Calculations on SrGdO2F (space group Pnma) with r²SCAN yield a bulk modulus of 92 GPa.
With r²SCAN+rVV10, we obtain for the (0001) surface of CaSnTe2 (space group P-3m1) a surface energy of 0.4 J/m².
Calculations on Sn2W8Se13S16 (space group P-1, #2) with G0W0@r²SCAN (with r²SCAN's spin-orbit coupling added) yield a calculated least direct gap by G0W0 with spin-orbit coupling of 1.30 eV and a calculated excess of the least direct gap over the band gap by G0W0 with spin-orbit coupling of 0.19 eV.
With r²SCAN, we obtain for Hg4Ti2Te3S(0001) (space group P-3m1, #164) a work function of 5.8 eV.
With r²SCAN, we obtain for BaZnOS (space group Cmcm, #63) (remark: no self-trapped carrier was found) a hole self-trapping energy of 0.00 eV.
With G0W0 with spin-orbit coupling, we obtain for ZnSeO4 (space group Pnma, #62) a calculated band gap of 5.4 eV.
With r²SCAN, we obtain for FeAl6 (space group Cmcm, #63) a mean energy of a set of vacancies of 0.54 eV.
With r²SCAN+DMFT at 600 K with a fixed double counting, we obtain for Co2Pt2N (space group I4/mmm, #139) (double counting: fixed, kelvin: 600) a magnetic ions' share of the states at the poorer edge of the gap by DMFT, taken as 0 if there is no gap or a wide band sets it of 0.00 %.
With HSE06, we obtain for Al3AsS3 (space group Pmm2) a calculated band gap of 2.6 eV.
With HSE06, we obtain for Ag3NSeO3 (space group R3c, #161) a calculated least direct gap of 2.23 eV, a calculated band gap with spin-orbit coupling of 2.03 eV, a density of 6.14 g/cm³ and an energy above competing phases of 334 meV/atom.
Calculations on the (010) surface of ZnBeSnSiN4 (space group Pc) with r²SCAN yield a surface energy of 1.8 J/m².
Calculations on Ba3Sr4Ge13 (space group P21/m, #11) with r²SCAN yield a density of 5.25 g/cm³, an energy above competing phases of 49 meV/atom, a cohesive energy of 3.75 eV/atom and a states at Fermi level of 0.19 per eV per atom.
Calculations on YAgZrF8 (space group C2/c, #15) with HSE06 yield a net moment of 0.0 μB per atom.
Calculations on CdZnP4 (space group C2221) with G0W0@r²SCAN yield a calculated band gap by G0W0 of 2.01 eV.
Calculations on ZrGe (space group Fm-3m, #225) with PBEsol yield an energy of formation of -0.8 eV per atom.
Calculations on TiTa2Sn2C2(0001) (space group P-3m1, #164) with r²SCAN yield a surface energy of 0.1 J/m².
Calculations on Sc2MnCo3 (space group R-3m, #166) with r²SCAN yield an energy of formation of -0.3 eV per atom.
With r²SCAN, we obtain for Au2AlO2 (space group R-3m, #166) an energy of formation of -1.7 eV per atom.
With r²SCAN, we obtain for Zr34Mo2O37 (space group Amm2) (remark: the magnetic order is undecided) a largest atomic moment of 0.36 μB, a magnetisation of 0.01 T, a size of the spin polarisation at Fermi level of 37 % and a lead of parallel spins over the best other order of 0.0 meV per magnetic atom.
Calculations on SrCu2O3 (space group Cmmm, #65) with r²SCAN+U yield a net moment of 0.0 μB per atom.
Calculations on Ca2Os3Zn (space group P63/mmc) with LDA yield a volume of 17 Å³ per atom.
Calculations on the (110) surface of CaAg5Al7 (space group Imm2) with r²SCAN yield a surface energy of 1.0 J/m².
Calculations on BeAl4P4Se (space group Pmn21, #31) with r²SCAN yield a calculated band gap of 1.9 eV.
Calculations on RbKBiNbO6 (space group Pc, #7) with r²SCAN yield a volume of 14 Å³ per atom.
With r²SCAN, we obtain for scheelite-type LuVO4 a volume of 11 Å³ per atom. Experiment gives LuVO4 (I41/amd) a volume of 12.80 Å³/atom (298 K, diffraction).
Calculations on Zn5I2O12 (space group Pn-3) with an optimally tuned hybrid with spin-orbit coupling yield a calculated band gap of 3.4 eV.
With r²SCAN, we obtain for Na3GaAs2 (space group Ibam, #72) a net moment of 0.0 μB per atom.
With r²SCAN, we obtain for Hf2ZrN(021) (space group Cmmm, #65) a work function of 3.3 eV.
With r²SCAN, we obtain for NiAu2Tl3Bi3 (space group P-62m) a volume of 25 Å³ per atom.
With r²SCAN, we obtain for MgZrTa2O8 (space group C2/c, #15) an electronic permittivity of 4.46, a lowest optical vibration at Γ of 73 cm⁻¹ and a highest vibration at Γ, with the longitudinal shift of 856 cm⁻¹.
Calculations on NiPt2(0001) (space group P-3m1, #164) with r²SCAN yield a surface energy of 1.1 J/m².
Calculations on Na2Li2MgB4 (space group P-3m1, #164) with r²SCAN+rVV10 yield a net moment of 0.0 μB per atom.